Simulation summary

| Crystal | Symmetry | Case | Functional | Remark | Calculated band gap [eV] | observed |
|---|---|---|---|---|---|---|
| Be2ZnH6 | C222 | - | mBJ | - | 6.89 | - |
| PbZrO2Se | P4mm | +2% biaxial strain in the (100) plane | GW (G0W0 from PBE) | - | 2.92 | - |
| orthorhombic calcium magnesium silicide (CaMgSi) | Pnma, orthorhombic | +1.6% uniaxial strain along [001] | HSE06 | doubtful: the step to a band edge, which was taken from another method's bands, may not hold here | 0.30 | unstrained CaMgSi (Pnma): band gap = 0.26 eV (photoemission) |
| trigonal manganese iron selenide (MnFe5Se6) | P-3m1, trigonal | +2.4% biaxial strain in the (0001) plane | HSEsol | - | 0.00 | - |
| monoclinic hafnium titanium vanadium oxide (Hf2TiVO8) | P2/m, monoclinic | - | rSCAN | - | 0.62 | - |
| tetragonal vanadium molybdenum carbide (VMoC2) | P4/mmm, tetragonal | - | PBEsol | - | 0.00 | - |
| monoclinic indium gallium aluminum selenide (InGaAl2Se6) | Pm, monoclinic | - | GW (G0W0 from PBEsol) | - | 1.82 | - |
| NbSnTe4 | P3m1 | - | revPBE | - | 0.00 | - |